PBEsol+D3 run on C2H4P4 (space group Cc, no. 9) finished: computed lowest direct bandgap = 1.371 eV
r²SCAN+rVV10 run on C7Cl5N (space group Pc, no. 7) finished: computed lowest direct bandgap = 3.139 eV
vdW-DF run on gamma-elemental nitrogen finished: computed lowest direct bandgap = 6.712 eV; vs lab value: N2 (Pa-3): optical gap 8.5 eV (film, 6 K, VUV absorption)
HISS+SOC run on Sn2SSe (space group R3m, no. 160) finished: computed lowest direct bandgap = 1.043 eV
SCAN0 run on BaOsGeO6 (space group P312), +3.6% shear strain between [1-100] and [11-20] (remark: doubtful) finished: computed lowest direct bandgap = 2.674 eV
PBEsol0 run on SnSiO4 (space group P312) finished: computed lowest direct bandgap = 4.504 eV
LDA run on Ti2YLiO6 (space group R3, no. 146), +1% uniaxial strain along [11-20] finished: computed lowest direct bandgap = 3.167 eV
GW (G0W0 from r²SCAN) run on ZnAg2GeSe4 (space group Pmn2_1, no. 31) finished: computed lowest direct bandgap = 0.922 eV
HISS+SOC run on NbNaSe2 (space group P-6m2, no. 187) finished: computed lowest direct bandgap = 1.437 eV, VRH shear modulus G = 40.87 GPa, polycrystalline Young's modulus (Hill) = 103.1 GPa, elastic stiffness constant C11 = 150.1 GPa, elastic stiffness constant C12 = 43.01 GPa, elastic stiffness constant C13 = 31.93 GPa
LDA run on C6Al2Cl10N2S4 (space group P-1, no. 2), at 1 GPa finished: computed lowest direct bandgap = 0.769 eV
HSE12s+SOC run on C6H8Cl2N2Ni (space group P2/c, no. 13) finished: computed lowest direct bandgap = 4.317 eV
DSH+SOC run on antifluorite dirubidium oxide, at 0.5 GPa finished: computed lowest direct bandgap = 5.089 eV
GLLB-SC run on alpha-sodium cobalt oxide finished: computed lowest direct bandgap = 2.558 eV
HSE03+SOC run on GaAlIn8P6Sb4 (space group C2, no. 5), +3% shear strain between [100] and [010] finished: computed lowest direct bandgap = 0.344 eV
DD-RSH-CAM run on MgRaAsH (space group P3m1, no. 156) finished: computed lowest direct bandgap = 2.888 eV
r²SCAN0 run on SnMg6O8 (space group Fm-3m, no. 225), -0.75% biaxial strain in the (001) plane finished: computed lowest direct bandgap = 6.847 eV